Computed values

According to HSE06+D3(BJ), a V_Se^{0} center in BaSeS (space group Cmcm, no. 63) (30-atom cell) has a theoretical widest gap in the density of states around E_F of 2.122 eV and a theoretical energy gap between occupied and unoccupied states of 2.122 eV.
According to HSE06 hybrid DFT, an As_Hg center in wurtzite-stannite Cu2HgSiS4 (1 in 4) has a theoretical widest gap in the density of states around E_F of 1.270 eV, a theoretical energy gap between occupied and unoccupied states of 1.270 eV, a net μ_spin per cell of 1 μB and a largest atomic spin magnetic moment of 0.376 μB.
According to HSE06 hybrid DFT, a V_Al^{0} center in GaAlS3 (space group R32, no. 155) (70-atom cell) has a theoretical widest gap in the density of states around E_F of 1.768 eV, a theoretical energy gap between occupied and unoccupied states of 0.117 eV, a net μ_spin per cell of 3 μB and a largest atomic spin magnetic moment of 0.359 μB.
According to optB88-vdW, La2YLuO6 (space group P21/c) has a theoretical widest gap in the density of states around E_F of 4.712 eV and a theoretical energy gap between occupied and unoccupied states of 4.712 eV.
In the lab, CuTa2O6 (phase not stated) shows a band gap of 2.4 eV (approximate). At the r2SCAN+D3(BJ)-ATM level, copper(II) tantalate (CuTa2O6) (space group Immm, no. 71) shows a theoretical widest gap in the density of states around E_F of 0.910 eV and a theoretical energy gap between occupied and unoccupied states of 0.902 eV.
According to r2SCAN+rVV10, KSbP2O8 (space group R-3, no. 148) has a theoretical widest gap in the density of states around E_F of 4.046 eV and a theoretical energy gap between occupied and unoccupied states of 4.046 eV.
According to r2SCAN+D3(BJ)-ATM, a Se_Br center (site 2 of 2) in RbK2SbBr6 (space group R3, no. 146) (1 in 18) has a theoretical widest gap in the density of states around E_F of 2.618 eV and a theoretical energy gap between occupied and unoccupied states of 0.473 eV.
At the WC level, a N_O center (site 3 of 6) in Ca7CuPt2O12 (space group C2, no. 5) (1 in 24) shows a theoretical widest gap in the density of states around E_F of 1.134 eV and a theoretical energy gap between occupied and unoccupied states of 0.179 eV.
At the HSE06 hybrid DFT level, ZnAlAsS (space group R3m, no. 160) shows a theoretical widest gap in the density of states around E_F of 2.279 eV and a theoretical energy gap between occupied and unoccupied states of 2.279 eV.
In experiments on ZnSnP2 (I-42d), the band gap is 1.45 eV (298 K). According to r2SCANh, chalcopyrite ZnSnP2 (space group I-42d) has a theoretical widest gap in the density of states around E_F of 1.756 eV and a theoretical energy gap between occupied and unoccupied states of 1.756 eV.
According to r2SCAN meta-GGA, a neutral Zn vacancy (site 2 of 2) in CdZn2Te3 (space group C2221) (24-atom cell) has a theoretical widest gap in the density of states around E_F of 1.575 eV and a theoretical energy gap between occupied and unoccupied states of 0.000 eV.
Experiment gives undoped CaF2 (Fm-3m) a band gap of 12.2 eV. According to DD-r2SCANH, a N_i^{0} center in cotunnite-type calcium difluoride (48-atom cell) (remark: doubtful) has a theoretical widest gap in the density of states around E_F of 6.630 eV.
At the HSE06 hybrid DFT level, a Sn_Si center (site 5 of 8) in GeSi8C (space group Cm, no. 8) (6.25% Sn) shows a theoretical widest gap in the density of states around E_F of 0.286 eV and a theoretical energy gap between occupied and unoccupied states of 0.286 eV.
At the DD-PBE0 level, ordered HfSnS1.5Se2.5 (space group P3m1, no. 156) shows a theoretical widest gap in the density of states around E_F of 1.083 eV and a theoretical energy gap between occupied and unoccupied states of 1.083 eV.
At the HSE06 hybrid DFT level, an Au_Be center in behoite (BeH2O2) (1 in 8) shows a theoretical widest gap in the density of states around E_F of 2.701 eV, a theoretical energy gap between occupied and unoccupied states of 2.027 eV, a net μ_spin per cell of 1 μB and a largest atomic spin magnetic moment of 0.534 μB.
At the r2SCAN+rVV10 level, H2ZnSO5 (space group C2/c, no. 15) shows a theoretical widest gap in the density of states around E_F of 5.266 eV and a theoretical energy gap between occupied and unoccupied states of 5.266 eV.
According to GW (G₀W₀@r2SCAN), lithium hexafluorohafnate (Li2HfF6) (space group P-31m, no. 162) has a theoretical widest gap in the density of states around E_F of 12.30 eV and a theoretical energy gap between occupied and unoccupied states of 12.30 eV.
According to HSE06 hybrid DFT, CdZn2S2Te (space group Imm2, no. 44) has a theoretical widest gap in the density of states around E_F of 1.502 eV and a theoretical energy gap between occupied and unoccupied states of 1.502 eV.
Experiment gives ZrSe3 (P21/m) a band gap of 1.1 eV (single crystal, 295 K, optical absorption). According to HSE06 hybrid DFT, zirconium triselenide (ZrSe3) (space group P21/m, no. 11) has a theoretical widest gap in the density of states around E_F of 1.055 eV and a theoretical energy gap between occupied and unoccupied states of 1.055 eV.
According to optB86b-vdW, C substituting for N (next to 3 Al and 1 Ga) in In2Ga3Al2N7 (space group Cm) (1 in 21) has a theoretical widest gap in the density of states around E_F of 0.870 eV and a theoretical energy gap between occupied and unoccupied states of 0.000 eV.
According to r2SCAN meta-GGA, a P_i^{0} center in Na3Ba3PBi2 (space group P31m, no. 157) (27-atom cell) has a theoretical widest gap in the density of states around E_F of 0.491 eV and a theoretical energy gap between occupied and unoccupied states of 0.088 eV.
According to HSE06+D3(BJ), a Br_i^{0} center in ZrBr2I2 (space group C2/c, no. 15) (30-atom cell) has a theoretical widest gap in the density of states around E_F of 1.550 eV, a theoretical energy gap between occupied and unoccupied states of 1.172 eV, a net μ_spin per cell of 1 μB and a largest atomic spin magnetic moment of 0.361 μB.
At the r2SCAN meta-GGA level, a neutral Se interstitial in Cd8S3Se5 (space group P3m1) (48-atom cell) shows a theoretical widest gap in the density of states around E_F of 1.009 eV and a theoretical energy gap between occupied and unoccupied states of 1.009 eV.
According to mBJ, Ca3C3Cl2 (space group Cmcm, no. 63) has a theoretical widest gap in the density of states around E_F of 2.190 eV and a theoretical energy gap between occupied and unoccupied states of 2.134 eV.
At the HSE06 hybrid DFT level, a V_N^{0} center (site 3 of 4) in ordered Sc0.625In0.375N (space group Pmmm, no. 47) (32-atom cell) shows a theoretical widest gap in the density of states around E_F of 1.106 eV and a theoretical energy gap between occupied and unoccupied states of 0.000 eV.
At the GW (G₀W₀@r2SCAN) level, a Se_Te^{0} center (site 5 of 6) in ordered Mg0.125Zn0.875Se0.25Te0.75 (space group P1, no. 1) (32-atom cell) shows a theoretical widest gap in the density of states around E_F of 2.289 eV and a theoretical energy gap between occupied and unoccupied states of 2.289 eV.
According to DD-RSH-CAM, a neutral Se vacancy in C3Se2Cl4 (space group P21/m) (36-atom cell) has a theoretical widest gap in the density of states around E_F of 2.842 eV and a theoretical energy gap between occupied and unoccupied states of 2.842 eV.
At the r2SCAN+D3(BJ) level, a V_Zn^{0} center (site 2 of 2) in MgSn3Zn2O6 (space group Cm, no. 8) (24-atom cell) shows a theoretical widest gap in the density of states around E_F of 2.461 eV and a theoretical energy gap between occupied and unoccupied states of 0.000 eV.
At the HISS level, a K_La^{0} center in KLaTi2O6 (space group Imm2, no. 44) (40-atom cell) shows a theoretical widest gap in the density of states around E_F of 3.459 eV, a theoretical energy gap between occupied and unoccupied states of 0.000 eV, a net μ_spin per cell of 2 μB and a largest atomic spin magnetic moment of 0.188 μB.
At the HSE12s level, a Si_Sb center in La3SbO3 (space group P-1, no. 2) (1 in 4) (remark: doubtful) shows a theoretical widest gap in the density of states around E_F of 0.743 eV, a net μ_spin per cell of 0.000 μB and a largest atomic spin magnetic moment of 0.000 μB.
At the HSE06 hybrid DFT level, a V_Ga^{0} center (site 1 of 6) in Ga6P3As2Sb (space group Pm, no. 6) (24-atom cell) (remark: doubtful) shows a theoretical widest gap in the density of states around E_F of 0.695 eV, a net μ_spin per cell of 0.250 μB and a largest atomic spin magnetic moment of 0.155 μB.
According to DD-RSH-CAM, a N_S center (next to 1 Ca and 5 Sr) in ordered Sr0.75Ca0.25S (space group Cmmm, no. 65) (1 in 16) has a theoretical widest gap in the density of states around E_F of 3.340 eV, a theoretical energy gap between occupied and unoccupied states of 3.340 eV, a net μ_spin per cell of 1 μB and a largest atomic spin magnetic moment of 0.901 μB.